A sheet of MgNiCl4 was studied in r2SCAN+rVV10, where its largest spin moment on one atom equals 1.607 μB.

Within PW91, cuprous chromite in C2/m (+1% biaxial (001) strain at constant perpendicular cell length) is found to have a largest spin moment on one atom of 2.716 μB. In experiments on CuCrO2 (R-3m), the ordered moment is 2.8 μB (for Cr, give or take 0.2, the largest moment of an elliptical helix, at 5 K, by neutron diffraction, on a single crystal).

Within DFT-PBE, chromium nitride in I4/mmm is found to have a largest spin moment on one atom of 1.933 μB. In the lab, CrN (phase not stated) shows an ordered moment of 2.36 μB (for Cr, 4.2 K, low-temperature distorted phase, neutron diffraction).

K2CrAuF8 in Immm was studied in PBE+U, where its largest spin moment on one atom equals 2.990 μB.

La4TlCoO8 in Cmmm was studied in DFT-r2SCAN, where its largest spin moment on one atom equals 2.350 μB.

Within PBE+U, CsRb3Co2O5 in C2/c is found to have a largest spin moment on one atom of 2.880 μB.

MgMnTe2 in P-4m2 was studied in DFT (LDA), where its largest spin moment on one atom equals 3.982 μB.

Within PBE+U, LiSr3VO6 in R-3c is found to have a largest spin moment on one atom of 0.000 μB.